Computed values

## tetragonal ordered NiAl₀.₅Ga₀.₅ [P4/mmm], lattice parameters set to Pd₂AlGa values
LDA (VWN) results
net spin moment: 0.00 Bohr magnetons per atom

## orthorhombic Ba₂CaZnO₄ [Cmmm]
DFT-LDA results
highest Γ-point phonon frequency of the simulation cell: 485.8 1/cm

## trigonal LiIrTe₂ [P3̄m1]
DFT (r2SCAN) results
directional harmonic mean hole mass ⟨1/m_h*⟩⁻¹: 0.335 mₑ

## tetragonal Tl₂PBi [I4̄2d]
hybrid DFT (HSE06) results
cell volume per atom: 33.4 Å^3/atom

## cubic ScMn₅ [F4̄3m]
DFT (PBEsol) results
remark: not the ground state
net spin moment: 0.48 Bohr magnetons per atom

## tetragonal NbRuSi₂ [P4/nmm]
PET-OMat-S (machine-learned potential) results
G_H: 93.09 GPa
E_VRH: 233.1 GPa
second-order elastic constant C11: 245.0 GPa
second-order elastic constant C12: 107.0 GPa
second-order elastic constant C13: 113.1 GPa
second-order elastic constant C33: 254.4 GPa

## tetragonal MgHgSi₂As₄ [I4̄]
DFT (r2SCAN) results
directional harmonic mean hole mass ⟨1/m_h*⟩⁻¹: 0.230 mₑ

## trigonal ordered Mg₀.₂₅Cd₀.₇₅S [P3m1], uniaxial [0001] strain of +1.5%
SCAN+rVV10 results
cell volume per atom: 24.5 Å^3/atom

## RbNaMg2As2 [P4mm]
MACE-MPA-0 (machine-learned potential) results
second-order elastic constant C44: 1.86 GPa
ν_H: 0.334
longitudinal wave velocity of the polycrystalline aggregate: 3.249 km/s
v_t (polycrystal): 1.622 km/s
Θ_D (elastic): 177.9 K

## hexagonal NiAg₂Sn₂ [P6̄m2]
DFT (r2SCAN) results
mean density of states in a window of roughly ±0.2 eV centred on E_F: 0.356 states/eV per atom

## BaCdAsH [P4/nmm]
PET-MAD-S 1.6 (machine-learned potential) results
min. optical phonon freq. at Γ (imag. as negative): 58.01 1/cm

## triclinic Mg₂PbGePAs₃ [P1], lattice parameters set to Mg₂SnPbPAs₃ values
DFT (r2SCAN) results
calculated bandgap energy: 0.55 eV

## triclinic CsRb₃H₄Se₄ [P1], -3% strain along the [100] axis, no transverse cell relaxation
DFT (r2SCAN) results
calculated minimum direct band gap: 3.170 eV

## monoclinic Li₂CaCd₂Te₄ [C2/m]
hybrid DFT (HSE06) results
calculated minimum direct band gap: 2.287 eV
directional harmonic mean hole mass ⟨1/m_h*⟩⁻¹: 0.439 mₑ

## Fr2Na3I2Br3 [C2/m]
PET-MAD-S 1.6 (machine-learned potential) results
G_H: 5.82 GPa
E_VRH: 15.33 GPa
ν_H: 0.316
longitudinal wave velocity of the polycrystalline aggregate: 2.259 km/s
v_t (polycrystal): 1.172 km/s
Θ_D (elastic): 114.7 K

## orthorhombic Rh₂Pt [Immm]
hybrid DFT (HSE06) results
calculated bandgap energy: 0.00 eV

## Ba2MgInZn2Ga4 [C222], -1.5% biaxial strain in the (001) plane, other dimensions held
DFT (r2SCAN) results
remark: without LO-TO splitting
highest Γ-point phonon frequency: 251 1/cm

## trigonal PdTe₂ [P3̄m1], uniaxial [0001] strain of -0.75%
DFT (r2SCAN) results
cell volume per atom: 25.0 Å^3/atom
observed: unstrained PdTe2 (P-3m1): volume 23.90 Å³/atom (113 K, diffraction)

## cubic CoAsS [P2₁3]
DFT (r2SCAN) results
D_calc: 6.412 g/cm^3
⟨d_NN⟩: 2.287 Å
lattice constant a: 5.560 Å
average Co-site bond length (6 nearest neighbors): 2.317 Å
observed: density 6330 kg/m³ (cobaltite), a = 5.57 Å (cobaltite)

## hexagonal AlN [P6₃/mmc]
DFT (PBEsol) results
energy relative to wurtzite: 267.9 meV atom⁻¹

## rhombohedral ZnIn₂O₄ [R3m]
HSEsol results
calculated minimum direct band gap: 2.101 eV

## tetragonal BaZrN₂ [P4/nmm]
DFT-LDA results
remark: doubtful: it includes the strain energy of another functional's geometry
ΔE_f: -1.59 eV/atom

## tetragonal Ta₃MnRh₄ [I4/mmm]
HSE12s results
remark: without LO-TO splitting
highest Γ-point phonon frequency: 250 1/cm

## tetragonal ordered Sn₀.₃Si₀.₇ [I4̄m2]
hybrid DFT (HSE06) results
ΔE_f: 0.14 eV/atom